Simulation summary

* Ca1 Ge1 Si1 (11-20) (R3m), 7.8 Å thick: DFT-PBEsol electronic density of states near the Fermi level (within about 0.2 eV) 0.400 states/eV per atom
* covellite CuS (P63/mmc), (0001) surface, 22.0 Å film: DFT-PBEsol electronic density of states near the Fermi level (within about 0.2 eV) 0.259 states/eV per atom
* Ni1 Pt1 Si2 (100) (Pmn21), 10.6 Å thick: DFT (r2SCAN) electronic density of states near the Fermi level (within about 0.2 eV) 0.339 states/eV per atom
* CaPd2As2 (I4/mmm), (100) surface, 6.4 Å film: DFT-PBEsol electronic density of states near the Fermi level (within about 0.2 eV) 0.394 states/eV per atom
* C4 Co1 Sc3 (100) (Immm), 3.4 Å thick: DFT (r2SCAN) electronic density of states near the Fermi level (within about 0.2 eV) 0.848 states/eV per atom
* Nb2VCN2 (I4/mmm), (110) surface, 8.6 Å film: DFT-PBEsol electronic density of states near the Fermi level (within about 0.2 eV) 0.599 states/eV per atom
* Mo1 Re1 S4 (C2/m), freestanding sheet, 2-layer stack: r²SCAN+rVV10 electronic density of states near the Fermi level (within about 0.2 eV) 0.436 states/eV per atom
* corundum-type V2O3 (0001), 9.6 Å thick: DFT-PBE electronic density of states near the Fermi level (within about 0.2 eV) 0.517 states/eV per atom, DOS spin polarization near E_F 79.02 %, maximum site-projected spin moment 1.778 μB
* WMoN (I41md), (110) surface, 6.0 Å film: DFT-PBE electronic density of states near the Fermi level (within about 0.2 eV) 0.822 states/eV per atom
* ZrTi2O (Cmmm), (100) surface, 11.7 Å film: DFT-PBE electronic density of states near the Fermi level (within about 0.2 eV) 0.982 states/eV per atom
* Co1 H3 Zr1 (100) (Cmcm), 5.3 Å thick: DFT-PBE electronic density of states near the Fermi level (within about 0.2 eV) 0.401 states/eV per atom, DOS spin polarization near E_F 1.08 %, maximum site-projected spin moment 0.939 μB
* Au1 Pd1 Sn8 (010) (C222), 11.7 Å thick: WC electronic density of states near the Fermi level (within about 0.2 eV) 0.456 states/eV per atom
* ordered W0.5Mo0.5Te2 (Pmn21), freestanding sheet, 1L: optB88-vdW electronic density of states near the Fermi level (within about 0.2 eV) 0.186 states/eV per atom
* L12 ScPd3 (Pm-3m), (111) surface, 9.1 Å film: DFT-PBEsol electronic density of states near the Fermi level (within about 0.2 eV) 0.689 states/eV per atom
* Ni1 Si2 Zr1 (100) (Pmn21), 5.8 Å thick: optB86b-vdW electronic density of states near the Fermi level (within about 0.2 eV) 0.649 states/eV per atom
* Pd1 Pt1 Zn2 (110) (Pmmm), 6.6 Å thick: DFT-PBE electronic density of states near the Fermi level (within about 0.2 eV) 0.349 states/eV per atom
* GeSi2C2Sn (Imm2), (100) surface, 7.8 Å film: DFT-PBEsol electronic density of states near the Fermi level (within about 0.2 eV) 0.164 states/eV per atom
* As2 Nb1 (100) (C2/m), 4.0 Å thick: DFT-PBEsol electronic density of states near the Fermi level (within about 0.2 eV) 0.704 states/eV per atom
* L10 NiCu (110), 3.5 Å thick: DFT (r2SCAN) electronic density of states near the Fermi level (within about 0.2 eV) 1.007 states/eV per atom, DOS spin polarization near E_F -70.36 %, maximum site-projected spin moment 0.705 μB
* V (311) (Im-3m), 4.1 Å thick: DFT-PBEsol electronic density of states near the Fermi level (within about 0.2 eV) 1.469 states/eV per atom
* Co2NiSi6 (P-3m1), (10-10) surface, 9.8 Å film: DFT-PBE electronic density of states near the Fermi level (within about 0.2 eV) 0.440 states/eV per atom
* MgCuAl2 (Cmcm), (001) surface, 7.0 Å film: DFT-PBE electronic density of states near the Fermi level (within about 0.2 eV) 0.402 states/eV per atom
* 1T-TiSe2 (P-3m1): r²SCAN+D3(BJ)-ATM electronic density of states near the Fermi level (within about 0.2 eV) 0.195 states/eV per atom, mean Fermi speed 3.429 10⁵ m/s
* beta-Co: DFT (LDA) electronic density of states near the Fermi level (within about 0.2 eV) 1.250 states/eV per atom, mean Fermi speed 3.476 10⁵ m/s, DOS spin polarization near E_F -63.90 %, maximum site-projected spin moment 1.511 μB; vs expt.: Co (cubic close-packed (fcc), nanocrystalline, Fm-3m): ordered moment 1.8 μB (film, 21.6 nm, for Co, 300 K, SQUID magnetometry)